1T-SnSe₂ in P-3m1, no. 164 (+3% biaxial strain parallel to (0001)) was studied in PBE+D3(BJ), where its calculated band gap equals 0.00 eV. In the lab, unstrained SnSe2 (P-3m1) shows a band gap of 1.02 eV.
cubic PbOSe in P2₁3, no. 198 was studied in DFT-PBEsol, where its calculated band gap equals 0.00 eV.
tetragonal RuHfSr₂O₆ in I4/m, no. 87 (+2% biaxial strain parallel to (100)) was studied in DFT (LDA), where its calculated band gap equals 0.00 eV.
monoclinic HfTiGe₂Si₂ in C2, no. 5 was studied in DFT-r2SCAN, where its calculated band gap equals 0.00 eV.
monoclinic TaZrSiGe in Pm, no. 6 was studied in DFT-PBEsol, where its calculated band gap equals 0.00 eV.
Within DFT-r2SCAN, orthorhombic Hf₂CaO₅ in Cmcm, no. 63 (at the lattice parameters of CaTi₂O₅) is found to have a calculated band gap of 5.04 eV.
monoclinic ordered Ta₀.₂₅Nb₀.₇₅N in Pm, no. 6 (uniaxially strained by -1% along [010]) was studied in DFT-PBE, where its calculated band gap equals 0.00 eV.
A sheet of PbSnO2 was studied in PBE0@PBE, where its calculated band gap equals 4.06 eV.
Within HSE06@PBE, cubic AlRbO₂ in Fd-3m, no. 227 (-1.5% biaxial strain parallel to (110)) is found to have a calculated band gap of 5.05 eV.
rhombohedral ScLaO₃ in R-3c, no. 167 (6 GPa) was studied in DFT (LDA), where its calculated band gap equals 3.97 eV. Experimentally, ScLaO3 (Pnma) at ambient pressure has a band gap of 6.0 eV (onset of optical conductivity).
orthorhombic ordered Hf₀.₇₅Zr₀.₂₅O₂ in Pmm2, no. 25 (+1.6% biaxial strain parallel to (100)) was studied in rev-vdW-DF2, where its calculated band gap equals 4.38 eV.
trigonal ZnMg₂O₃ in P-3m1, no. 164 (-0.5% biaxial strain parallel to (11-20)) was studied in DFT-PBEsol, where its calculated band gap equals 3.08 eV.
Within PBE0, trigonal CoCl₃ in P3₂12, no. 153 (at the lattice parameters of CrCl₃) is found to have a calculated band gap of 3.92 eV.
w-BN in P63mc (-1.6% biaxial strain in the (11-20) plane) was studied in vdW-DF-cx, where its calculated band gap equals 5.13 eV. As measured, unstrained BN (hexagonal (α-BN), P63/mmc) has a band gap of 6.0 eV (approximate).
monoclinic AlYLa₂O₆ in Pm, no. 6 was studied in DFT-PBE, where its calculated band gap equals 3.22 eV.
Within HSE06@PBE, orthorhombic InLiSe₂ (-2% biaxial strain parallel to (010)) is found to have a calculated band gap of 2.56 eV. Measurements on unstrained InLiSe2 (Pna21) find a band gap of 2.8 eV (295 K, optical absorption).
GeSi5N8 in I-4 was studied in DFT-PBEsol, where its calculated band gap equals 3.46 eV.
rhombohedral BiLi₃S₃ in R3c, no. 161 (at the lattice parameters of Li₃BiSe₃) was studied in DFT (LDA), where its calculated band gap equals 2.35 eV.
Within r2SCAN+D3(BJ), Cu6Hg3As4S12 in R3 is found to have a calculated band gap of 0.61 eV.
Within DFT-PBEsol, trigonal Mg₂CaSb₂ in P-3m1, no. 164 (+0.75% biaxial strain parallel to (0001)) is found to have a calculated band gap of 0.60 eV.
CdI2-type HfS₂ (-2% biaxial strain parallel to (0001)) was studied in GW (G₀W₀@PBE), where its calculated band gap equals 1.68 eV. As measured, unstrained HfS2 (P-3m1) has a band gap of 2.02 eV (300 K, transmittance and thermoreflectance).
trigonal AlGa₂N₃ in P3m1, no. 156 (+1.5% biaxial strain parallel to (0001)) was studied in DFT-PBEsol, where its calculated band gap equals 2.15 eV. In the lab, AlGa2N3 (alloy, P63mc) shows a band gap of 4.09 eV (film, photoluminescence peak).
Within r2SCAN+D3(BJ), trigonal Al₃PAs₂ in P3m1, no. 156 (2 GPa) is found to have a calculated band gap of 1.68 eV.
Within B3LYP, ZrS2 in P-3m1 (-1% biaxial strain in the (0001) plane) is found to have a calculated band gap of 1.72 eV. When unstrained ZrS2 (1T, P-3m1) is measured, the band gap is 1.68 eV.